CeAuSn (P63mc): calculated and measured properties

Volume
- lab: 24.89 Å³/atom (diffraction)
- calculated, r²SCAN: 25.42 Å³/atom
- calculated, GGA-PBEsol: 23.94 Å³/atom
- calculated, SevenNet-l3i5 (machine-learned potential): 25.43 Å³/atom
- calculated, PET-OMat-S (machine-learned potential): 25.6 Å³/atom

Lattice constant a
- lab: 4.727 Å (diffraction)
- calculated, GGA-PBEsol: 4.734 Å
- calculated, GGA-PBE: 4.8 Å

Lattice constant c
- lab: 7.716 Å (diffraction)
- calculated, GGA-PBE: 7.642 Å
- calculated, GGA-PBEsol: 7.402 Å